Simulation summary

Within MACE-MPA-0+D3(BJ) (machine-learned potential), Li7Au2N3 [R-3m] is found to have a volume of 11 Å^3/atom. Within PET-OMat-S (machine-learned potential), CuFeO₈S₂ [C2/m] is found to have a volume of 12 Å^3/atom. Within PBE, wurtzite indium monoantimonide [P6₃mc] (at p = 3 GPa) is found to have a volume of 34 Å^3/atom. Experimentally, InSb (F-43m) at ambient pressure has a volume of 33.98 Å³/atom (diffraction). NbO₈Tl₆V [Amm2] (-0.8% (001) biaxial strain) was studied in PET-OMAD-S (machine-learned potential), where its volume equals 19 Å^3/atom. Within rigid-ion Morse (force field), BaSnO3 [Imma] (remark: doubtful) is found to have a volume of 14 Å^3/atom. Experiment gives BaSnO3 (Pm-3m) a volume of 13.87 Å³/atom (diffraction). IrNb [Pmma] was studied in PET-OMAD-S (machine-learned potential), where its volume equals 16 Å^3/atom. When IrNb (P4/mmm) is measured, the volume is 15.68 Å³/atom (diffraction). Within PBEsol, cotunnite (plumbous chloride) [Pnma] (+0.75% (010) biaxial strain) is found to have a volume of 26 Å^3/atom. Experiment gives unstrained PbCl2 (Pnma) a volume of 25.91 Å³/atom (diffraction). AsNb₄P₅Ta₂ [Cm] (ε_[001] = -0.5%, uniaxial) was studied in PET-MAD-S 1.6 (machine-learned potential), where its volume equals 16 Å^3/atom. Ni₃Pt₃Sn₂ [P4̄m2] was studied in PBEsol, where its volume equals 14 Å^3/atom. CGe₃ [P4̄m2] (ε_[100] = -2%, uniaxial) was studied in PBE, where its volume equals 17 Å^3/atom. As₂Ga₃InN₂ [Pm] (ε_[010] = -0.5%, uniaxial) was studied in PBE, where its volume equals 18 Å^3/atom. GeSb2Se4 [I-4m2] was studied in WC, where its volume equals 26 Å^3/atom. rock-salt zirconium(III) nitride [Fm3̄m] was studied in LDA, where its volume equals 12 Å^3/atom. As measured, ZrN (Fm-3m) has a volume of 11.99 Å³/atom (diffraction). Within PET-OMat-S+D3(BJ) (machine-learned potential), MoSeTe [P6̄m2] is found to have a volume of 22 Å^3/atom. Within PET-OMAD-S (machine-learned potential), ordered Ga₀.₅In₀.₅ [R3̄m] (remark: doubtful: it relaxed to a cell whose proportions differ from the given one's by over 8%) is found to have a volume of 22 Å^3/atom. Within r²SCAN, Mg₂NaO₁₀Ta₃ [P4/mmm] is found to have a volume of 14 Å^3/atom.